Calculated properties

HISS gives rhombohedral Pb3 S3 Se2 Zn2 in R-3m a theoretical band-gap energy of 0.7 eV. DFT-LDA predicts that rhombohedral In2 S1 Sc2 in R-3m has a lowest zone-center optical phonon frequency (negative if imaginary) of 50.60 cm⁻¹. MS1 gives cubic Hg3 Pt1 Sn8 in Pm-3m (lattice fixed to that of Zn₃PtSn₈) (remark: doubtful) an average DOS within approximately ±0.4 eV of the Fermi level of 0.480 states/eV per atom. evGW@r²SCAN gives trigonal Al2 Ga1 N6 Y3 in P3m1 a theoretical band-gap energy of 3.2 eV. r2SCAN meta-GGA predicts that rhombohedral Be4 Hg1 S5 in R3m has a hole effective mass (harmonic mean over directions) of 0.747 m_e. r2SCAN meta-GGA gives trigonal Co2 In3 in P-3m1 a volumetric mass density of 8.605 g/cm³, a mean nearest-neighbour distance of 2.631 Å, a length of lattice vector a of 4.403 Å, a cell length c of 5.315 Å and an average Co-site bond length (11 nearest neighbors) of 2.769 Å. GGA-PBEsol predicts that tetragonal Al2 Cu1 W1 in P4/mmm has an average DOS within approximately ±0.2 eV of the Fermi level of 0.483 states/eV per atom, an average band velocity magnitude at EF of 5.904 10⁵ m/s, a Hill shear modulus of 58.35 GPa, an aggregate Young's modulus Y (VRH) of 156.6 GPa, an elastic constant C11 of 302.9 GPa and an elastic constant C12 of 95.83 GPa. HSE06 hybrid DFT predicts that monoclinic Cl5 Cr1 K2 O1 in Cm has a largest atomic spin magnetic moment of 1.116 μ_B. PET-OMAD-S (machine-learned potential) predicts that cubic Al1 O1 Sr3 in Pm-3m (remark: without LO-TO splitting) has a highest Γ-point phonon frequency of 238 cm⁻¹. GGA-PBEsol gives hexagonal C2 Cr1 in P6/mmm (remark: not the ground state) a magnetic moment per atom of 0.7 Bohr magnetons per atom. GGA-PBEsol predicts that tetragonal Pd1 Ta2 in I4/mcm has a theoretical band-gap energy of 0.0 eV. In the lab, SnS (Pnma) at ambient pressure shows a smallest direct gap of 1.23 eV (20 K, photoreflectance). HSE06 hybrid DFT predicts that α-SnS (under 3 GPa pressure) has a theoretical smallest direct gap of 1.246 eV. GGA-PBEsol gives Cs3TaS2Se2 in Fmm2 (-2% biaxial strain in the (001) plane) a cell volume per atom of 36 Å3/atom. HISS predicts that La2ScInN in P4/mmm has a cell volume per atom of 24 Å3/atom. HSE06 hybrid DFT gives Ba2RuRhSn2 in P-4m2 (remark: without LO-TO splitting) a highest Γ-point phonon frequency of 212 cm⁻¹. PET-OMAD-S (machine-learned potential) gives orthorhombic ordered Ga₀.₇₅Al₀.₂₅Sb in Amm2 (remark: without LO-TO splitting) a highest Γ-point phonon frequency of 318 cm⁻¹. WC predicts that CsRb3Br3I in Amm2 (remark: doubtful) has a hole effective mass (harmonic mean over directions) of 1.772 m_e. HSE06 hybrid DFT gives monoclinic Cd2 Ga1 Na1 S1 Se3 in Cm a theoretical band-gap energy of 2.2 eV. r²SCANh gives monoclinic In1 Na2 O4 Y1 in P2/m a theoretical band-gap energy of 4.1 eV. r2SCAN meta-GGA predicts that monoclinic Ca2 Hf1 N4 V1 in P2/m (remark: doubtful: a missing or small moment may come from starting with too little spin, or none) has an average DOS within approximately ±0.2 eV of the Fermi level of 0.397 states/eV per atom. TASK gives trigonal Ag2 Pb1 S2 in P-3m1 a hole effective mass (harmonic mean over directions) of 0.945 m_e. r²SCAN+D3(BJ) gives trigonal S1 Se5 Zr3 in P3m1 (under 1 GPa pressure) a lowest zone-center optical phonon frequency (negative if imaginary) of 25.05 cm⁻¹. GGA-PBEsol gives monoclinic ordered Mg₀.₂₅Zn₀.₇₅S in Pm a static εr of 8. As measured, unstrained Au1 Ca3 N1 (Pm-3m) has a volume of 22.42 Å³/atom (diffraction). PET-MAD-S 1.6 (machine-learned potential) gives cubic Au1 Ca3 N1 in Pm-3m (-2.4% strain applied along the [001] axis) a cell volume per atom of 22 Å3/atom. r2SCAN meta-GGA predicts that Au3AlRh2S6 in C2/m has an average high-frequency dielectric constant of 10.22 and a long-wavelength index of refraction (isotropic average) of 3.197. GGA-PBEsol predicts that tetragonal ordered ZnSn₀.₅Ge₀.₅N₂ in I-4 (+1% strain applied along the [001] axis) has a lowest zone-center optical phonon frequency (negative if imaginary) of 149.3 cm⁻¹, an isotropic average of the lattice thermal conductivity tensor at 300 K of 43.93 W m⁻¹ K⁻¹, a κ_lat ⊥ c at 300 K of 42.87 W m⁻¹ K⁻¹, a c-axis lattice thermal conductivity at 300 K of 46.06 W m⁻¹ K⁻¹ and an average lattice thermal conductivity of the isotopically pure crystal at 300 K of 47.83 W m⁻¹ K⁻¹. BEEF-vdW predicts that tetragonal O2 Sb2 Se1 in I4/mmm (remark: doubtful: the gap is so narrow that the bands may be inverted) has an electron effective mass m* of 0.18 m_e. GGA-PBEsol gives monoclinic Al2 In4 N1 P5 in Pm a lowest zone-center optical phonon frequency (negative if imaginary) of 49.72 cm⁻¹. G0W0+BSE predicts that tetragonal Be1 Cd1 O2 in I-42d has a refractive index n at 589 nm with electron-hole interaction of 2.143. HISS gives tetragonal Cd2 Ga1 Li1 O4 in I-42m (lattice fixed to that of LiZn₂GaO₄) a theoretical smallest direct gap of 3.498 eV. RS-DDH predicts that tetragonal ordered Ag₂AuTa₀.₅Nb₀.₅S₄ in P-4m2 ((001) in-plane biaxial strain of -2%) has a theoretical band-gap energy of 2.6 eV. r2SCAN meta-GGA gives tetragonal Sb1 Zn2 Zr1 in I-4m2 a length of lattice vector a of 4.007 Å, a cell length c of 9.254 Å, a volumetric mass density of 7.684 g/cm³ and a mean nearest-neighbour distance of 2.833 Å.